{"compound": "barium mercury telluride (BaHgTe₂)", "space_group": "R3̄m", "method": "PBEsol", "remark": "doubtful: the gap is so narrow that the bands may be inverted", "reciprocal of the direction-averaged inverse hole effective mass [m_0]": 0.105}
{"compound": "S₄SiSn", "space_group": "Fmm2", "method": "PBE", "remark": "doubtful", "reciprocal of the direction-averaged inverse hole effective mass [m_0]": 1.897}
{"compound": "Hf2SSe3", "space_group": "P3m1", "method": "LDA", "remark": "doubtful: the gap is so narrow that the bands may be inverted", "reciprocal of the direction-averaged inverse hole effective mass [m_0]": 0.232}
{"compound": "Sr2HfPbO6", "space_group": "P4/mmm", "method": "PBEsol", "remark": "doubtful", "reciprocal of the direction-averaged inverse hole effective mass [m_0]": 0.559}
{"compound": "Mo2Se3Te", "space_group": "P3m1", "system": "-1.5% biaxial strain in the (0001) plane", "method": "PBE+D3(BJ)", "reciprocal of the direction-averaged inverse hole effective mass [m_0]": 1.477, "E_strained − E_unstrained [meV/atom]": 6.158, "mean biaxial stress (tension positive) [GPa]": -3.247}
{"compound": "As₂LiO₇Sc", "space_group": "C2", "system": "-1.2% uniaxial strain along [100]", "method": "PBE", "remark": "doubtful", "reciprocal of the direction-averaged inverse hole effective mass [m_0]": 3.711}
{"compound": "barium hafnium zirconium oxide (Ba₃Hf₂ZrO₉)", "space_group": "P3̄m1", "method": "PBE", "reciprocal of the direction-averaged inverse hole effective mass [m_0]": 1.191}
{"compound": "zinc lead chloride (ZnPbCl₆)", "space_group": "R3̄", "method": "r2SCAN+D3(BJ)", "remark": "doubtful", "reciprocal of the direction-averaged inverse hole effective mass [m_0]": 1.046}
{"compound": "Mg₄Se₃Te", "space_group": "P3m1", "method": "PBEsol", "reciprocal of the direction-averaged inverse hole effective mass [m_0]": 0.498}
{"compound": "GeBi2Sb2Te7", "space_group": "P3m1", "method": "LDA", "remark": "doubtful: the gap is so narrow that the bands may be inverted", "reciprocal of the direction-averaged inverse hole effective mass [m_0]": 0.055}
{"compound": "Mo₂S₃Se", "system": "isolated sheet, +1.5% uniaxial strain along a shortest lattice vector", "method": "PBE", "reciprocal of the direction-averaged inverse hole effective mass [m_0]": 2.908, "E_strained − E_unstrained [meV/atom]": 2.296, "in-plane uniaxial stress (+ tensile, − compressive) [N/m]": 1.669}
{"compound": "AsCaTe₃", "space_group": "R3̄", "method": "r2SCAN+D3(BJ)-ATM", "remark": "doubtful", "reciprocal of the direction-averaged inverse hole effective mass [m_0]": 0.440}
{"compound": "C₅Si₄Sn", "space_group": "R3m", "method": "PBEsol", "reciprocal of the direction-averaged inverse hole effective mass [m_0]": 0.602}
{"compound": "barium copper oxide (BaCu₂O₂)", "space_group": "I4₁/amd", "system": "-1.5% biaxial strain in the (100) plane", "method": "PW91", "reciprocal of the direction-averaged inverse hole effective mass [m_0]": 0.862}
{"compound": "LaYSc2O6", "space_group": "Pm", "method": "WC", "remark": "doubtful", "reciprocal of the direction-averaged inverse hole effective mass [m_0]": 2.263}
{"compound": "ZrS2", "space_group": "P21/c", "method": "PBEsol", "reciprocal of the direction-averaged inverse hole effective mass [m_0]": 0.430}
{"compound": "indium gallium aluminum oxide (In₂GaAlO₆)", "space_group": "Cm", "method": "PBE", "remark": "doubtful", "reciprocal of the direction-averaged inverse hole effective mass [m_0]": 3.663}
{"compound": "gallium aluminum arsenide (Ga₃Al₅As₈)", "space_group": "P3m1", "system": "+2.4% biaxial strain in the (11-20) plane, other dimensions held", "method": "PBE", "reciprocal of the direction-averaged inverse hole effective mass [m_0]": 0.117, "E_strained − E_unstrained [meV/atom]": 12.92, "mean biaxial stress (tension positive) [GPa]": 3.478}
{"compound": "gallium aluminum phosphide (GaAlP₂)", "space_group": "P3m1", "system": "-0.8% uniaxial strain along [0001]", "method": "r2SCAN", "reciprocal of the direction-averaged inverse hole effective mass [m_0]": 0.361}
{"compound": "C₂SiTi", "space_group": "R3m", "system": "+2% biaxial strain in the (0001) plane, other dimensions held", "method": "optB88-vdW", "reciprocal of the direction-averaged inverse hole effective mass [m_0]": 1.432, "E_strained − E_unstrained [meV/atom]": 12.22, "mean biaxial stress (tension positive) [GPa]": 7.791}
{"compound": "As₂Ga₂InP", "space_group": "Imm2", "system": "-3% biaxial strain in the (001) plane", "method": "rSCAN", "reciprocal of the direction-averaged inverse hole effective mass [m_0]": 0.138}
{"compound": "ZnIn2SiO6", "space_group": "R-3", "system": "+3% biaxial strain in the (0001) plane", "method": "LDA", "remark": "doubtful", "reciprocal of the direction-averaged inverse hole effective mass [m_0]": 2.150}
{"compound": "Ba₂GeTe₃", "space_group": "P3̄m1", "method": "PBEsol", "remark": "doubtful", "reciprocal of the direction-averaged inverse hole effective mass [m_0]": 1.313}
{"compound": "CaMg₂Bi₂ intermetallic", "space_group": "P3̄m1", "system": "+1% biaxial strain in the (0001) plane, other dimensions held", "method": "PBE", "reciprocal of the direction-averaged inverse hole effective mass [m_0]": 0.086, "observed": "unstrained CaMg2Bi2 (P-3m1): hole mass = 0.46 m_e (single crystal, density-of-states mass from room-temperature Seebeck and Hall data)"}